rhombohedral MgLu2IrO6 (R-3)
functional: vdW-DF
average volume per atom: 12.4 Å³/atom

tetragonal K2HgSe2 (I4/mmm)
functional: HSE06 hybrid DFT
computed band gap: 2.50 eV

rhombohedral ordered YSc0.5In0.5N2 (R3m)
functional: PET-OMAD-S (machine-learned potential)
Hill shear modulus: 99.99 GPa
Young's modulus (Voigt–Reuss–Hill average): 251.7 GPa
elastic stiffness coefficient c11: 326.9 GPa
elastic stiffness coefficient c12: 105.7 GPa
elastic stiffness coefficient c13: 94.62 GPa
elastic stiffness coefficient c33: 319.2 GPa

Ge3N2O3 (Cmcm)
functional: HLE16
remark: doubtful
orientationally averaged effective hole mass (harmonic average): 1.010 m_0

rhombohedral strontium nitride bromide (R3m)
functional: DFT (PBEsol)
remark: doubtful: two programs disagree under PBEsol
ne − no: -0.047

tetragonal YBiV2O8 (I-4m2)
functional: DFT (PBEsol)
Hill shear modulus: 43.29 GPa
Young's modulus (Voigt–Reuss–Hill average): 116.8 GPa
ω_max(Γ) of the simulation cell: 877.9 cm-1
ΔE_mix vs. I41/amd BiVO4 and I41/amd YVO4: 5.322 meV/atom
Hill-averaged Poisson ratio: 0.349
longitudinal wave speed cL in a polycrystal: 5.924 km s⁻¹

monoclinic Cs2Al2N2S (C2/m)
functional: PET-OMAD-S (machine-learned potential)
ΔHf: -0.86 eV per atom

rhombohedral ordered Sc0.2Al0.4Ga0.4N (R3m)
functional: r2SCAN meta-GGA
remark: without LO-TO splitting
top zone-centre optical mode: 802 cm-1

tetragonal V2ZnCu (P4mm)
functional: rev-vdW-DF2
ΔHf: 0.07 eV per atom

MgCN2 (R-3m), +0.5% uniaxial strain along [0001]
functional: HSE06 hybrid DFT
average volume per atom: 10.9 Å³/atom

tetragonal RhCu2Al (P4mm)
functional: HSE06 hybrid DFT
remark: doubtful: it includes the strain energy of another functional's geometry
ΔHf: -0.48 eV per atom

orthorhombic TaMo3Ru4Au4 (Imm2)
functional: MACE-MPA-0 (machine-learned potential)
ΔHf: 0.14 eV per atom

tetragonal Sr2Cu (I4/mmm)
functional: HSE06 hybrid DFT
remark: doubtful
mean density of states in a window of roughly ±0.2 eV centred on EF: 0.813 states/eV per atom
Fermi-surface average of vF: 4.609 10⁵ m/s

tetragonal TiZnBi (I4/mmm)
functional: HSE06 hybrid DFT
remark: without LO-TO splitting
top zone-centre optical mode: 273 cm-1

tetragonal B2NP (I-42d)
functional: GFN1-xTB (tight binding)
computed band gap: 2.90 eV

trigonal palladium ditelluride (P-3m1), [11-20] axis strained uniaxially by -1%
functional: r2SCAN meta-GGA
minimum optical phonon frequency ω_min at the Γ point (imaginary modes negative): 75.90 cm-1

BaNbNO2 (P4mm)
functional: DD-r²SCANH
computed band gap: 3.05 eV
expt.: BaNbNO2 (alloy, Pm-3m): band gap 1.79 eV (diffuse reflectance)

Mg3ZnO4 (Cmmm), +1.2% biaxial strain in the (001) plane
functional: HSE06 hybrid DFT
computed minimum vertical band gap: 5.197 eV

3R-TaS2 (R3m), -1% biaxial strain in the (0001) plane
functional: rVV10
remark: without LO-TO splitting
top zone-centre optical mode: 386 cm-1
expt.: unstrained TaS2 (2H, P63/mmc): highest zone-centre phonon 400 cm⁻¹ (Raman spectroscopy)

orthorhombic Ti5Al (Cmmm)
functional: r2SCAN meta-GGA
remark: doubtful
electron-phonon coupling parameter: 0.797
electronic MFP λe (T = 300 K): 1.495 nm

rhombohedral ordered Mg0.5Zn0.5Se0.5Te0.5 (R3m)
functional: r2SCAN meta-GGA
minimum optical phonon frequency ω_min at the Γ point (imaginary modes negative): 51.75 cm-1
directionally averaged lattice thermal conductivity κL at 300 K: 13.88 W m⁻¹ K⁻¹
in-plane (⊥ c) lattice thermal conductivity at 300 K: 15.25 W m⁻¹ K⁻¹
average lattice thermal conductivity of the isotopically pure crystal at 300 K: 14.62 W m⁻¹ K⁻¹

monoclinic V2Al3 (C2/m), [001] axis strained uniaxially by -2%
functional: HSE06 hybrid DFT
computed band gap: 0.00 eV

rhombohedral ordered Mg0.5Cd0.5O (R3m)
functional: DFT (PBEsol)
electron effective mass m*: 0.18 m_0

monoclinic NaAl2S3I (Cm)
functional: r2SCAN meta-GGA
computed band gap: 2.93 eV